DFT results

PdTe (palladium monotelluride) (space group Cmcm) by r2SCAN meta-GGA → calculated band gap 0.00 eV [expt.: PdTe (NiAs type, P63/mmc): band gap 0 eV (a metal, no gap)]
Pt3Se4S2 (space group C2/m) by rVV10 → calculated band gap 0.00 eV
NbNiSn (space group F-43m), 4.5 GPa by HSE12s → calculated band gap 0.00 eV
LaInF4 (space group C2/c) by DFT (PBEsol) → calculated band gap 2.92 eV
CsI3 (space group R-3m) by r²SCAN+rVV10+SOC → calculated band gap 1.51 eV [expt.: CsI3 (Pnma): band gap 1.79 eV (single crystal)]
PdAuNiSn2 (space group P3m1) by HISS → calculated band gap 0.00 eV
NiAs-type barium oxide, relaxed from P63/mmc by DFT-LDA → calculated band gap 2.33 eV [expt.: BaO (rocksalt, Fm-3m): band gap 4.0 eV]
ZrAuGa (space group F-43m) by rMGGAC → calculated band gap 0.53 eV